Computed values

formula; space group; case; functional; remark; result; experiment
Zr2Ni2P3; P-1, #2; Pt on the Ni site (site 1 of 2), 1 out of 8; GGA-PBEsol; -; DOS within ~0.4 eV of EF 0.444 states/eV per atom; -
VIr8; I4/mmm; -; r²SCAN; -; DOS within ~0.2 eV of EF 0.813 states/eV per atom; -
HgAlBSnO6; R3, #146; -; RPA@r²SCAN; doubtful: the cell and its end members may not have kept one structure; mixing energy relative to HgB2SnO6 and HgAl2SnO6 in the R-3 structure 156.3 meV/atom; -
V2Ru3Ir3; Pm, #6; neutral Ir vacancy (site 1 of 3), periodic cell with 32 atoms; r²SCAN; -; "average outward displacement of the defect's nearest neighbors -0.009 Å; largest host-atom relaxation distance 0.073 Å"; -
(100) CaTi2Ir2 surface; I4/mmm, #139; 8.4 Å thin film; HSEsol+SOC; -; calculated energy band gap 0.00 eV; -
(010) Ba4Ag2N surface; P21/m, #11; 7.7 Å thin film; PET-OMAD-S (machine-learned potential); doubtful: the cells may differ in a second way, such as a distortion that only some of them made, so their differences needn't come from the stated change; E_surf 0.10 J m⁻²; -
tetragonal AgInSe2; -; Si on the In site, 1 out of 10; PET-MAD-S 1.6 (machine-learned potential); -; substitutional energy 0.99 eV; -
δ′-Ti2N; -; W on the Ti site, 1 out of 20; PET-OMAD-S (machine-learned potential); -; substitutional energy 1.57 eV; -
MgCu2SiS4; Pmn21; Ga substituting for Si, 1 in 4; r²SCAN; -; "a-axis length 7.530 Å; length of lattice vector b 6.457 Å; c-axis lattice parameter 6.201 Å; average distance from the dopant site to its 4 nearest neighbors 2.269 Å; per-atom volume change ΔV/V0 1.131 %"; -
(010) PtSeTe surface; P21/m, #11; 3.9 Å thin film; LDA+SOC; -; WF 4.47 eV; -
Nb3Ir; Pm-3n, #223; Sb on the Ir site, 12.5% Sb-doped; PBEsol+DMFT; -; "long-time d-shell moment in the paramagnet (maximum over sites) 0.093 μB; largest instantaneous d-shell magnetic moment 1.734 μB"; -
ScMnRuSi2; I-4m2, #119; -; MS1; -; "DOS within ~0.4 eV of EF 0.349 states/eV per atom; near-EF spin polarization 15.09 %; maximum local spin moment 2.882 μB"; -
WCr5; P-1, #2; -; HSE; -; DOS within ~0.4 eV of EF 0.436 states/eV per atom; -
AuAg4; -; (110)-oriented slab, ~9 Å thick ({210} of the parent cubic lattice), outermost Ag replaced by In; GGA-PBEsol; -; "⟨dNN⟩ 2.842 Å; thickness d from the bottommost to the topmost atom 8.268 Å; distance from a substituted site to the nearest host atom in the film 2.844 Å"; -
AuAgS4; P2/c; P substituting for S (site 1 of 2), 1 in 16; DFT-LDA; -; calculated occupied-unoccupied gap 0.000 eV; -
Cr2Pd9Sb; P4/mmm, #123; neutral C at an interstitial site, periodic cell with 24 atoms; r²SCAN; -; largest host-atom relaxation distance 0.194 Å; -
CdZn5S3Se3; Cm; -; HSE; -; "a-axis length 14.77 Å; length of lattice vector b 3.979 Å; c-axis lattice parameter 9.511 Å"; -
Lu2Cu2In; P4/mbm, #127; -; HSE; -; calculated energy band gap 0.00 eV; -
TlCoB2O6; R-3; neutral B vacancy, 30-atom cell; HSE; -; "calculated maximum gap around the Fermi energy 2.231 eV; calculated occupied-unoccupied gap 2.231 eV; total spin moment ms of the cell 3 μB; maximum local spin moment 0.678 μB"; -
ordered PtSe1.6Te0.4; P-1, #2; Sb on the Se site (site 1 of 4), 1 out of 16; BEEF-vdW; -; DOS within ~0.4 eV of EF 0.270 states/eV per atom; -
KZrF5; Immm; -; PET-MAD-S 1.6 (machine-learned potential); -; V/N 20.1 Å3/atom; KZrF5 (P-1): volume 13.64 Å³/atom (293 K, diffraction)
(001) Ni4ZnO5 surface; Immm, #71; 14.6 Å thin film; GGA-PBEsol; "not the ground state; doubtful: the cells may be in different spin or electronic states, so their differences needn't come from the stated change"; magnetic moment per atom 0.46 μB/atom; -
Pb4GeTe5; I4; (110) surface, 7.1 Å film; PET-OMat-S (machine-learned potential); -; E_surf 0.21 J m⁻²; -
MnRh2Ga; Fm-3m; (110) surface, 4.2 Å film; HISS; -; calculated energy band gap 0.00 eV; -